r²SCAN run on Bi1 Cl1 O2 Sr1 in P21/m, monoclinic finished: hole mass (harmonic mean over directions) = 1.667 m_e
LDA run on Ga4GeSb2Te in I-42m, (100) surface, 15.1 Å film finished: ionization energy = 4.38 eV
LDA run on tetragonal BiOCl, neutral chlorine vacancy (VCl), 24-atom simulation cell (remark: doubtful: the moment doesn't fit the electron count, so bands are partly filled on this k-mesh) finished: net spin moment of the cell = 0.679 μB, largest spin moment on one atom = 0.027 μB
rVV10 run on Mo3 Se3 Te5 W1 in P1, triclinic, sulfur substitutional on tellurium (STe) (site 2 of 5), substitution level 1/10 (remark: doubtful: it relaxed to a cell whose proportions differ from the given one's by over 8%) finished: computed widest gap near the Fermi level = 0.613 eV, computed gap between filled and empty levels = 0.613 eV
HSE06 run on Co1 Cu1 Ti2(110) surface in Fm-3m, cubic, 4.2 Å thick film (remark: doubtful: it includes the strain energy of another functional's geometry) finished: surface energy = 1.72 J/m2
r2SCAN+D3(BJ) run on ordered In0.5Ga0.5Te in P-3m1, trigonal, two-dimensional (2D) nanosheet, 3-layer-thick film (remark: doubtful) finished: electron affinity = 4.19 eV
vdW-DF-C09 run on Al1 B2 P3 in P3m1, trigonal, selenium substitutional on phosphorus (SeP) (site 4 of 6), substitution level 1/18 (remark: doubtful: it includes the strain energy of another functional's geometry) finished: substitution energy = 0.62 eV
r²SCAN run on Cl4 Fe1 Li1 in I-4, tetragonal, lead substitutional on lithium (PbLi), substitution level 1/5 finished: net spin moment of the cell = 24 μB, largest spin moment on one atom = 3.902 μB
r²SCAN run on InAl3AsSb3 in P1, Se substituting for As, 1 in 4 (remark: doubtful) finished: substitution energy = 0.50 eV
r2SCAN+rVV10 run on Ba3 Mg2(101) surface in P4/mmm, tetragonal, 16.8 Å thick film finished: work function = 2.74 eV
HSE06 run on Fe5 Rh1(100) surface in C2/m, monoclinic, 8.6 Å thick film finished: computed band gap = 0.00 eV
r2SCAN+D3(BJ) run on ZrNbSn2Te4Se4 in Pm finished: density = 5.982 g/cm³, mean distance to the nearest neighbour = 2.720 Å, lattice constant a = 6.995 Å, lattice constant b = 3.795 Å, lattice constant c = 13.05 Å, β of the conventional cell = 90.54 °
r²SCAN run on Sc3Ru2Ni in P4/mmm, (110) surface, 4.5 Å film finished: surface energy = 1.89 J/m2
SCAN+rVV10 run on K3NaP2O6F2 in P-3m1, neutral F vacancy, 42-atom cell finished: computed widest gap near the Fermi level = 2.037 eV, computed gap between filled and empty levels = 2.037 eV
HSE06 run on Hf2Sb in I4/mmm, (001) surface, 14.2 Å film finished: computed band gap = 0.00 eV
vdW-DF-cx run on Ba2 Hg1 Sb2 in Cmc21, orthorhombic (remark: doubtful: it includes the strain energy of another functional's geometry) finished: formation energy = -0.97 eV/atom
HSE06 run on Fe2TlSe2 in I4/mmm, (100) surface, 3.6 Å film finished: largest spin moment on one atom = 3.211 μB
HSE06 run on Cu2 Nb1 in P63/mmc, hexagonal finished: density of states within about 0.4 eV of the Fermi level = 0.838 states/eV per atom
r2SCAN+rVV10 run on Mo2 Te8 V1 W1 in P-6m2, hexagonal finished: largest spin moment on one atom = 1.240 μB
MACE-MPA-0 (machine-learned potential) run on Ge2 N4 Sn1 in I-42d, tetragonal, neutral nitrogen vacancy (VN), 28-atom host supercell, chemical potentials taken from the elemental phases finished: formation energy = 1.05 eV
HSE06 run on Al4 As4 Cd1 Se1(11-20) surface in R3m, rhombohedral, 8.1 Å thick film finished: mean distance to the nearest neighbour = 2.435 Å, distance between the film's outermost nuclei = 6.851 Å, shortest distance between two atoms = 2.352 Å
rev-vdW-DF2 run on Pt3 S3 Se5 Ti1 in Cm, monoclinic finished: volume = 20.5 Å³/atom
TASK run on Ca1 H4 O4 P2 in C2/c, monoclinic, neutral hydrogen vacancy (VH) (site 1 of 2), 66-atom simulation cell finished: net spin moment of the cell = 1 μB, largest spin moment on one atom = 0.269 μB
optB86b-vdW run on CaSnO3 in Cmcm finished: computed band gap = 2.76 eV; vs expt.: CaSnO3 (Pnma): optical gap = 4.44 eV (at an unstated temperature)